r²SCAN gives the (001) face of AuKS3 (space group C2/c) (d_slab = 6.9 Å) an E_vac − E_VBM of 4.97 eV.
HISS predicts that a neutral missing selenium atom (next to 1 As) in a sheet of AsSe2 (supercell size: 30 atoms) (remark: doubtful) has an E_vac − E_VBM of 5.65 eV.
HISS predicts that a (001) film of KMnO4 (roughly 11 Å in thickness, outermost O sites occupied by S) has an E_vac − E_VBM of 7.21 eV.
HSE06 predicts that the (100) face of Al2BaS4 (space group P4/nbm) (d_slab = 11.5 Å) has an E_vac − E_VBM of 6.87 eV.
Measurements on S2Zr (P-3m1) find an ionisation energy of 6.9 eV (single crystal, (001) face, photoemission threshold). HISS gives the (100) face of S2Zr (space group P21/m) (d_slab = 9.6 Å) an E_vac − E_VBM of 6.98 eV.
PBEsol predicts that the (110) face of CsPSSe2 (space group Immm) (d_slab = 11.4 Å) has an E_vac − E_VBM of 4.88 eV.
HSE06 predicts that a neutral Ti vacancy in a sheet of ZrTi2SnSe8 (24-atom cell) has an E_vac − E_VBM of 6.28 eV.
r²SCAN predicts that a (0001) film of Ba2F6Ni (thickness ≈ 9 Å, indices referred to the ordered cell, Pb substituted for the outermost Ba) has an E_vac − E_VBM of 6.05 eV.
PBEsol predicts that the (010) surface of BaLaAgS3 (space group P21/m) (6.4 Å film) has an E_vac − E_VBM of 4.24 eV.
HSE06 gives the (11-20) face of KLiSbTl (space group R3m) (d_slab = 7.1 Å) an E_vac − E_VBM of 3.78 eV.
sX-LDA predicts that the (100) face of F3GeK (space group P21/m) (d_slab = 13.5 Å) has an E_vac − E_VBM of 5.91 eV.
HSE06 predicts that the (11-20) face of RbSbTe2 (space group R3m) (d_slab = 4.4 Å) has an E_vac − E_VBM of 4.48 eV.
r2SCAN+D3(BJ) predicts that a sheet of HfPt2S6 (space group R-3) (3L) has an E_vac − E_VBM of 6.31 eV.
MGGAC predicts that the (010) face of KRbS (space group Pnma) (d_slab = 9.9 Å) has an E_vac − E_VBM of 3.29 eV.
r²SCAN predicts that the (010) surface of Hg2Zn3Te5 (space group Cm) (6.6 Å film) has an E_vac − E_VBM of 5.32 eV.
LDA predicts that the (101) face of MgN2Zr (space group I41/amd) (d_slab = 12.0 Å) has an E_vac − E_VBM of 4.54 eV.
LDA predicts that the (010) face of F6Ge2Pb (space group C2/m) (d_slab = 13.9 Å) has an E_vac − E_VBM of 6.06 eV.
HSE12 gives the (100) face of wurtzite-derived Mg2N3Sb (d_slab = 10.3 Å) an E_vac − E_VBM of 5.83 eV.
r2SCAN+D3(BJ)-ATM predicts that the (010) face of BeS3Zn2 (space group Imm2) (d_slab = 5.5 Å) has an E_vac − E_VBM of 6.06 eV.
r2SCAN+D3(BJ)-ATM predicts that a sheet of H3NaO2 (space group Pbca) (2L) has an E_vac − E_VBM of 5.83 eV.
r2SCAN+SOC gives the (110) surface of ZrNH (space group F-43m) (7.0 Å film) an E_vac − E_VBM of 4.51 eV.
TASK predicts that the (11-20) surface of ScSH (space group P-6m2) (8.7 Å film) has an E_vac − E_VBM of 5.34 eV.
HSE06 gives the (100) surface of CaFeO3 (space group Pnma) (5.3 Å film) an E_vac − E_VBM of 6.97 eV.
revTPSS gives a sheet of AcIPt an E_vac − E_VBM of 4.70 eV.